HSE06 run on MgLa2SiO6 in #87 finished: theoretical E_gap = 4.9 eV
HSE06 run on SrCa2Cu3O6 in #12 finished: theoretical E_gap = 0.0 eV
PBEsol run on WGeAs in C2/m, (010) surface, 8.1 Å film finished: theoretical E_gap = 0.0 eV
HSE06 run on platinum, (111) surface slab, film thickness ~9 Å finished: theoretical E_gap = 0.0 eV
HSE06 run on Zn7Ga3 in #2 finished: theoretical E_gap = 0.0 eV
r2SCAN run on Cr12GaSn2 in I4/m finished: theoretical E_gap = 0.0 eV
r2SCAN run on layered antiperovskite Na4OI2, (100) slab, 6.9 Å slab finished: theoretical E_gap = 2.5 eV
HSE06 run on Ta4V4FeCo3 in #89 finished: theoretical E_gap = 0.0 eV
DD-RSH-CAM run on ordered Ba2Si0.5Ge0.5O4 in #6 finished: theoretical E_gap = 7.6 eV
HSE06 run on NaRhSe2 in #166, (11-20) slab, 3.8 Å slab finished: theoretical E_gap = 0.0 eV
HSE06 run on ScIrO4 in #14, (001) slab, 3.5 Å slab finished: theoretical E_gap = 1.8 eV
PBEsol run on Al2Cu in #11, (010) slab, 9.7 Å slab finished: theoretical E_gap = 0.0 eV; vs observed: bulk Al2Cu (Al2Cu type, I4/mcm): band gap 0 eV (a metal, no gap)
HSE06 run on VNi4Ga in P-1 finished: theoretical E_gap = 0.0 eV
HISS run on silver gallium sulfide in #33, (010) slab, 4.0 Å slab finished: theoretical E_gap = 4.0 eV; vs observed: AgGaS2 (Pna21): band gap 2.7 eV (nanostructure, 295 K, optical absorption)
HISS run on MgY2F8 in #12, (001) slab, 12.9 Å slab finished: theoretical E_gap = 9.4 eV
WC run on lanthanum yttrium sulfide in #11, (110) slab, 10.6 Å slab finished: theoretical E_gap = 1.5 eV
LDA run on Ti3Ru2 in P4/mmm, (101) surface, 9.0 Å film finished: theoretical E_gap = 0.0 eV
HISS run on Heusler ScCu2Ga in #225, (110) slab, 8.6 Å slab finished: theoretical E_gap = 0.0 eV
PBEsol run on Sr5Ca in #59, (010) slab, 12.5 Å slab finished: theoretical E_gap = 0.0 eV
HSEsol run on MAX-phase Ti2GaC, (10-10) slab, 10.5 Å slab finished: theoretical E_gap = 0.0 eV
HISS run on HfTiMoNi in #216 finished: theoretical E_gap = 0.0 eV
r2SCAN run on BaMgGa3, (100) surface slab, about 14 Å thick, with tin in place of the outermost gallium finished: theoretical E_gap = 0.0 eV
HISS+SOC run on Cd2Zn2Se3Te in R3m finished: theoretical E_gap = 1.4 eV
HISS run on neodymium tritelluride in #63 finished: theoretical E_gap = 0.0 eV
HSE06 run on Zr4NiGa in #97, (100) slab, 10.0 Å slab finished: theoretical E_gap = 0.0 eV
HSE12 run on chromium gallium carbide in #166, (11-20) slab, 4.3 Å slab finished: theoretical E_gap = 0.0 eV; vs observed: bulk Cr2GaC (Cr2AlC type, P63/mmc): band gap 0 eV (a metal, no gap)
HSE06 run on MgLa2Y in #119, (100) slab, 9.9 Å slab finished: theoretical E_gap = 0.0 eV
HSE06 run on orthorhombic vanadium pentoxide in #59, (100) slab, 7.1 Å slab finished: theoretical E_gap = 4.0 eV; vs observed: bulk V2O5 (Pmmn): band gap 2.4 eV
HSE06 run on BaSrSi in #216, (110) slab, 13.6 Å slab finished: theoretical E_gap = 0.3 eV
PBEsol run on InGa4As2Sb3 in R3m finished: theoretical E_gap = 0.0 eV
PBEsol run on HfFe4Ge6 in I-42m, (001) surface, 13.0 Å film finished: theoretical E_gap = 0.0 eV
HISS run on Fe2CoPt in I-4m2 finished: theoretical E_gap = 0.0 eV